Simulation summary

| Compound | Symmetry | Case | Theory | Remark | Result | experiment |
|---|---|---|---|---|---|---|
| Ge4Si3C | Pm | Sb substituting for Ge (site 2 of 4), 6.25% Sb | DFT-PBE | - | a-axis lattice constant 6.605 Å; unit-cell edge length b 3.816 Å; c 6.603 Å; average distance from the dopant site to its 4 nearest neighbors 2.597 Å; change in average atomic volume 1.851 % | - |
| Na3In2CoO6 | C2/m | - | DFT-PBEsol | doubtful | directional harmonic mean hole mass ⟨1/m_h*⟩⁻¹ 4.991 m0 | - |
| xenotime-type scandium(III) phosphate | - | - | DFT (LDA) | - | average volume per atom 10 Å3/atom | volume 10.43 Å³/atom (diffraction) |
| ZnSnN2 (zinc tin nitride) | P3m1, #156 | - | DFT-PBEsol | - | average volume per atom 13 Å3/atom | - |
| MnCo3 | Pmmm | (110) surface, 4.0 Å film | DFT-PBE | doubtful: the cells may differ in a second way, such as a distortion that only some of them made, so their differences needn't come from the stated change | magnetization M 2.3 μB per atom | - |
| ZrTiSi2 | Pmn21, #31 | - | DFT-PBE | without LO-TO splitting | ω_max(Γ) 417 1/cm | - |
| Zr3CN | R-3, #148 | (0001) surface, 15.8 Å thick film | DFT-PBEsol | - | E_surf 3.0 J/m2 | - |
| InGaAl2N4 | Cm, #8 | (010) surface, 4.8 Å thick film | DFT-PBEsol | - | E_surf 1.9 J/m2 | - |
| bct elemental tin | I4/mmm, #139 | substitutional In atom, 1-in-32 replacement | DFT-r2SCAN | - | density of electronic states g(E) within roughly 0.4 eV on either side of the Fermi level 0.513 states/eV per atom | - |
| As2S3 (arsenious sulfide) | - | neutral As vacancy (site 3 of 4) in a sheet, supercell of 20 atoms, under sulfur-rich conditions | DFT-r2SCAN | doubtful: it includes the strain energy of another functional's geometry | E_f 1.3 eV | - |
| In3GaAs4 | P-43m | neutral In-on-As antisite, 32-atom cell, from the pure elements | MACE-MPA-0 (machine-learned potential) | - | E_f 1.5 eV | - |
| CdSe | Fm-3m | - | DFT-PBEsol | - | a-axis lattice constant 5.636 Å; mass per unit volume 7.102 g cm⁻³; mean NN distance 2.818 Å; average distance from Se to its 6 nearest neighbors 2.818 Å | CdSe (P63mc): density 5.66 g/cm³ |
| MgSn3O4 | P21/m, #11 | - | WC | - | directional harmonic mean hole mass ⟨1/m_h*⟩⁻¹ 2.577 m0 | - |
| HgS (mercury(II) sulfide) | P63mc, #186 | neutral Hg vacancy (site 3 of 3), supercell of 36 atoms, under sulfur-rich conditions | PBE+D4 | doubtful: it includes the strain energy of another functional's geometry | E_f 2.3 eV | - |
| SiGe | P-6m2, #187 | (0001) surface, d_slab = 19.4 Å, hydrogen termination | DFT-r2SCAN | - | calculated electronic band gap 0.8 eV | Si0.5Ge0.5 (alloy, amorphous): optical gap 1.45 eV (film, hydrogenated a-Si,Ge:H, about 50 at.% Ge, glow discharge, Tauc plot) |
| GaAlAsSb | Cm | (010) surface, 10.5 Å film | PET-OMat-S (machine-learned potential) | - | E_surf 0.5 J/m2 | - |
| MnBi2Se4 | P-1, #2 | neutral Se vacancy (site 3 of 4), 28-atom supercell | DFT-HSE06 | not the ground state | calculated largest E_g near the Fermi energy 0.859 eV; calculated HOMO-LUMO gap 0.859 eV; total magnetic moment per cell 20 μ_B; maximum spin magnetic moment on a single atom 4.380 μ_B | - |
| Sc (scandium) | Fm-3m, #225 | - | DFT-r2SCAN | - | density of electronic states g(E) within roughly 0.4 eV on either side of the Fermi level 1.807 states/eV per atom; modulus of rigidity (Hill average) 17.81 GPa; Hill Young's modulus E_H 47.85 GPa; stiffness matrix element C11 61.61 GPa; stiffness matrix element C12 45.65 GPa; stiffness matrix element C44 30.22 GPa | Sc (P63/mmc): Young's modulus 74.4 GPa (CRC handbook value); Sc (α, close-packed hexagonal, P63/mmc): shear modulus 29.1 GPa (300 K) |
| oP10-iron tetraboride | - | (010) surface, 5.3 Å thick film | DFT-PBE | doubtful | E_surf 3.7 J/m2 | - |
| ZnCdSe2 | R3m | (11-20) surface, 8.3 Å film | DFT (LDA) | doubtful: it includes the strain energy of another functional's geometry | E_surf 0.4 J/m2 | - |
| orthorhombic germanium(II) sulfide | - | sheet, 2 monolayers | rev-vdW-DF2 | - | E_vac − E_CBM 3.7 eV | GeS (Pnma): electron affinity 4.11 eV (photoemission ionisation energy minus band gap) |
| Ga5P4Sb | I-4m2 | (100) surface, 3.9 Å film | SevenNet-0 (machine-learned potential) | - | E_surf 0.5 J/m2 | - |
| Ni6GeSi | P4/mmm, #123 | neutral Si vacancy, 32-atom cell, μ_i = μ_i(pure element) | PET-OMat-S (machine-learned potential) | - | E_f 3.5 eV | - |
| ZrTi3O8 | Cm, #8 | neutral Li interstitial, 36-atom supercell | r²SCAN+rVV10 | - | calculated largest E_g near the Fermi energy 2.988 eV; calculated HOMO-LUMO gap 0.000 eV | - |
| rock-salt magnesium monoxide | - | - | DFT-HSE06 | - | calculated electronic band gap 6.2 eV | band gap 7.77 eV (rocksalt, 300 K) |
| Bi2TeSe | P3m1, #156 | - | PBE+D3(BJ) | - | stiffness matrix element C33 52.41 GPa; stiffness matrix element C44 35.72 GPa | - |
| CdInAlO4 | R3m, #160 | (11-20) surface, 5.0 Å thick film | SevenNet-0+D3(BJ) (machine-learned potential) | - | E_surf 1.1 J/m2 | - |
| MoSeTe | Pmn21 | - | PBE+D3(BJ) | - | density of electronic states g(E) within roughly 0.4 eV on either side of the Fermi level 0.350 states/eV per atom | - |
| SnGeSTe | R3m, #160 | (11-20) surface, 6.2 Å thick film | DFT-PBE | - | IP 4.5 eV | - |
| IrWO5 | Amm2, #38 | - | DFT-r2SCAN | - | density of electronic states g(E) within roughly 0.2 eV on either side of the Fermi level 0.239 states/eV per atom | - |
| In2Ga2As3Sb | R3m | (11-20) surface, 8.5 Å film | PET-MAD-S 1.6 (machine-learned potential) | - | E_surf 0.5 J/m2 | - |
| CoPtSi2 | P21, #4 | (001) surface, 4.8 Å thick film | DFT-PBE | - | E_surf 0.7 J/m2 | - |